Simulation summary

When Pt3Cd (Pm-3m) is calculated with r2SCAN meta-GGA (remark: doubtful), the density of states N(E) averaged over approximately EF ± 0.2 eV is 0.940 states/eV per atom and the Fermi-surface average of vF is 4.201 10⁵ m/s. When NbVB8 (C2/m) is calculated with DFT-LDA, the density of states N(E) averaged over approximately EF ± 0.2 eV is 0.328 states/eV per atom. We ran mBEEF on hcp Co (P63/mmc) (+2% uniaxial strain along [1-100]) and found that its V/N is 10.5 Å³ per atom. In the lab, unstrained Co (P63/mmc) shows a volume of 11.08 Å³/atom (diffraction). We ran WC on rhombohedral ordered Cd0.5Hg0.5O (R-3m) and found that its calculated energy band gap is 0.22 eV. We ran r2SCAN meta-GGA on RbLiZnSe2 (I-4m2) and found that its me* is 0.22 mₑ. We ran SevenNet-l3i5+D3(BJ) (machine-learned potential) on rhombohedral CsSr2O6I (R-3) and found that its C44 is 20.25 GPa, its Voigt-Reuss-Hill Poisson ratio ν_VRH is 0.304, its longitudinal sound speed in the polycrystalline material is 4.152 km/s, its S-wave velocity of the polycrystalline material is 2.204 km/s and its Debye temperature (elastic) is 280.7 K. We ran HSE06 hybrid DFT on orthorhombic La4Au2Zn5Ag (Fmm2) and found that its V/N is 23.7 Å³ per atom. When orthorhombic Rb3TaSe2Po2 (Fmm2) is calculated with PET-MAD-S 1.6 (machine-learned potential), the V/N is 40.7 Å³ per atom. When tetragonal LiBaScAs2 (I-4m2) is calculated with r2SCAN0, the calculated Eg^dir is 2.425 eV. When orthorhombic CaSnSSe (Pmm2) is calculated with r2SCAN meta-GGA, the ΔHf is -1.39 eV atom⁻¹. When TiSn2 (I4/mcm) is calculated with PBEsol+DMFT, the maximum dynamically screened moment of a d shell in the paramagnetic state is 0.236 μ_B, the largest instantaneous d-shell magnetic moment is 1.673 μ_B and the quasiparticle mass enhancement 1/Z is 1.198. We ran DFT (PBEsol) on tetragonal ordered Cd0.2Hg0.8Te (I-4) and found that its V/N is 34.4 Å³ per atom.